Na3Li3Al2F12 (Ia-3d): calculated and measured properties

Density: calculated: PBE0 2.75 g/cm³; DFT-r2SCAN 2.83 g/cm³; r2SCAN+rVV10 2.88 g/cm³ | measured: 2.78 g/cm³ (cryolithionite, specific gravity)
Volume: calculated: DFT-r2SCAN 10.92 Å³/atom; PBE0 11.21 Å³/atom; r2SCAN+rVV10 10.72 Å³/atom | measured: 11.13 Å³/atom (diffraction)